Simulation summary

Crystal & Space group & experiment & Functional & Volume [Å³ per atom] \\
\hline
rhombohedral BaTiO3 & R3m & volume 12.83 Å³/atom (diffraction) & SevenNet-0 (machine-learned potential) & 13.5 \\